DFT results

Q: What does SCAN give for RhCuAl4 (Cmmm) (at 5 GPa)?
A: The calculated VBM–CBM gap is 0.00 eV.

Task: estimate the LAK result for AlScY6N8 (P2/m).
Answer: calculated VBM–CBM gap 0.78 eV

Task: estimate the DFT-PBE result for RuWNb2O8 (Cmm2).
Answer: calculated VBM–CBM gap 0.16 eV

Task: estimate the PBE0@PBE result for W4SSe7 (Cm) (+3% uniaxial strain along [100]).
Answer: calculated VBM–CBM gap 2.07 eV

In the lab, HfO2 (phase not stated) shows a band gap of 5.6 eV (approximate, gate dielectric).
Q: What does GW (G0W0 from PBE) give for tetragonal HfO2 (biaxially strained by +1% in the (110) plane)?
A: The calculated VBM–CBM gap is 6.33 eV.

Q: What does r2SCAN+D3(BJ) give for Al4TeSe2S (P3m1) (under uniaxial strain of +1.6% in the [1-100] direction)?
A: The calculated VBM–CBM gap is 0.84 eV.

In experiments on unstrained TiO2 (anatase, I41/amd), the band gap is 3.2 eV (bulk).
Q: What does B3LYP give for anatase TiO2 (biaxially strained by -0.8% in the (100) plane)?
A: The calculated VBM–CBM gap is 3.79 eV.

In experiments on unstrained GeS0.5Se0.5 (alloy, Pnma), the band gap is 1.38 eV (polarised absorption and photoreflectance).
Task: estimate the HSE06@PBE result for ordered GeS0.5Se0.5 (Pmn2_1) (+2.4% (010) biaxial strain, out-of-plane dimension fixed).
Answer: calculated VBM–CBM gap 1.72 eV

Task: estimate the DFT-PBE result for Nb3Zr3C2N4 (P4mm) (biaxially strained by -1.5% in the (001) plane).
Answer: calculated VBM–CBM gap 0.00 eV

Task: estimate the DFT-HSE06 result for a two-dimensional crystal of NiBr2.
Answer: calculated VBM–CBM gap 3.39 eV

Q: What does DFT-PBEsol give for HfCu4S4 (I-42m)?
A: The calculated VBM–CBM gap is 1.38 eV.

Q: What does rSCAN give for GeC5 (P3m1) (using the SiC5 cell parameters)?
A: The calculated VBM–CBM gap is 1.20 eV.